Computed values

At the PBEsol level, Fr₂Na₃ICl₄ (space group Cm, No. 8) shows an electron effective mass of 0.34 m_e. According to r2SCAN, AlZr₂Ti (space group P4/mmm, No. 123) has a volume of 20 Å³/atom. At the r²SCAN+rVV10 level, AlBN₂ (space group Cm, No. 8) (P = 1.5 GPa) shows a volume of 9 Å³/atom. At the HSE06 level, In2GaAlP4 (space group P3m1) (at 6 GPa) shows a change in volume of -6.511 %. According to BEEF-vdW, TiCrN₂ (space group P4/mmm, No. 123) has a magnetic moment of 0.6 μB/atom. At the HSE06 level, LiLa₂AuO₂Te₂ (space group P4̄m2, No. 115) shows a calculated smallest direct gap of 2.201 eV. At the PBEsol level, Ta₅NbC₄ (space group P4/m, No. 83) (P = 3 GPa) (remark: without LO-TO splitting) shows a highest zone-center phonon of 573 cm-1. According to r2SCAN, Pd₇Cd (space group Fm3̄m, No. 225) (uniaxial strain ε = -1.2% along [110]) has a volume of 15 Å³/atom. According to PET-OMat-S (machine-learned potential), Zr₆CN₅ (space group P3̄m1, No. 164) has an elastic constant C44 of 154.0 GPa, a Poisson's ratio (Hill average) of 0.257, a longitudinal speed of sound in a polycrystal of 7.635 km/s, a transverse speed of sound in a polycrystal of 4.367 km/s and an elastic Debye temperature of 625.8 K. At the r2SCAN level, KGaO2 (space group I-42d) shows a formation energy of -2.1 eV/atom. According to PBEsol, ZrMoRu (space group I4mm) has an elastic constant C13 of 149.1 GPa, an elastic constant C33 of 310.8 GPa, an elastic constant C44 of 81.83 GPa, a Drude plasma energy (mean over directions) of 4.665 eV, a Drude plasma energy (in the basal plane) of 5.023 eV and a Drude plasma energy (along c) of 3.851 eV. At the PBEsol level, Ba₂Ag₃Ga (space group Pmm2, No. 25) shows a formation energy of -0.3 eV/atom. According to HISS+SOC, Cd₄MgS₃Te₂ (space group R3m, No. 160) has a calculated smallest direct gap of 0.851 eV and a hole mass (harmonic mean over directions) of 0.277 m_e. At the PET-MAD-S 1.6 (machine-learned potential) level, NbRuPt2 (space group P4/mmm) shows a formation energy of -0.6 eV/atom. According to r2SCAN, V₂Ni₂PtPd (space group Pmm2, No. 25) has a longest distance from Pd to its first shell of neighbours of 2.666 Å. At the optB88-vdW level, SnGeSe4 (space group C2/m) (-0.75% biaxial strain in the (100) plane) shows a lowest optical phonon at the zone centre (negative if imaginary) of 58.20 cm⁻¹. At the MACE-MPA-0 (machine-learned potential) level, MgZnTiSnO₆ (space group R3, No. 146) shows a volume of 11 Å³/atom. According to TASK, PtCl3I (space group C2/m) (-2.4% biaxial strain in the (001) plane) has a calculated smallest direct gap of 0.972 eV. According to HSE06, Mo₂IrRh (space group Cmmm, No. 65) has a lowest optical phonon at the zone centre (negative if imaginary) of 109.4 cm⁻¹. At the MACE-MPA-0 (machine-learned potential) level, Mg₂BN₂I (space group C2/c, No. 15) shows a formation energy of -1.0 eV/atom. According to HSE06, TaGa₂F₈ (space group C2/m, No. 12) has a density of states within about 0.4 eV of the Fermi level of 0.044 states/eV per atom. According to SCAN, HgGa4P4S (space group R3m) (remark: doubtful: it includes the strain energy of another functional's geometry) has a formation energy of -0.4 eV/atom. According to r2SCAN, ScMnPb (space group P6₃/mmc, No. 194) has a volume of 21 Å³/atom. In the lab, InTe (tetragonal TlSe-type, I4/mcm) shows a band gap of 0.4 eV (77 K, scanning tunnelling spectroscopy). According to rev-vdW-DF2, InTe (space group R3m, No. 160) (remark: doubtful: the gap is so narrow that the bands may be crossed or inverted) has a calculated band gap of 0.1 eV. Experiment gives Ga0.2In0.8N (alloy, P63mc) a band gap of 0.98 eV (film, 10 K, photoluminescence). At the HISS level, In₄GaN₅ (space group C2/m, No. 12) (lattice fixed to that of Sc₄GaN₅) shows a calculated band gap of 2.9 eV. According to HSE06, LaGa₃Al₄ (space group P4/mmm, No. 123) has a calculated band gap of 0.0 eV. According to HSE06, In₄AlP₄Sb (space group Imm2, No. 44) (uniaxial strain ε = -0.75% along [010]) has a lowest optical phonon at the zone centre (negative if imaginary) of 41.30 cm⁻¹. At the r2SCAN level, SrTiP2O8 (space group C2/m) shows a mean distance from the Ti site to its 6 nearest neighbours of 1.943 Å. According to HSE06, Cs₂TaOCl₅ (space group I4mm, No. 107) has a calculated band gap of 4.1 eV. At the HSE06 level, Ba₄Cd₂Sb₃P (space group Cm, No. 8) (lattice fixed to that of Ba₄Zn₂Sb₃P) shows a calculated smallest direct gap of 1.028 eV. At the SOGGA level, MgSe (space group I4̄m2, No. 119) shows a highest zone-centre vibration of the computed cell of 302.5 cm⁻¹. According to LDA, Sn₃HgS₄ (space group Cmmm, No. 65) has a formation energy of -0.4 eV/atom.